DFT results

1. full-Heusler Ru2TiGe, temperature: 300: Boltzmann equation in r2SCAN (remark: without scattering by electrons) mean lattice thermal conductivity in r2SCAN at 300 K 26.3 W/(m K), lattice thermal conductivity in its worst direction at 300 K by the Boltzmann equation in r2SCAN 26.29 W/(m K), ratio of the best direction's lattice thermal conductivity to the worst's at 300 K by the Boltzmann equation in r2SCAN 1.00; vs experimental value: thermal conductivity = 11.2 W/(m K) (polycrystal, 300 K, less the electrons' part, PPMS thermal transport)
2. silver metasilicate (No. 19): HSE06 hybrid DFT computed band gap 2.0 eV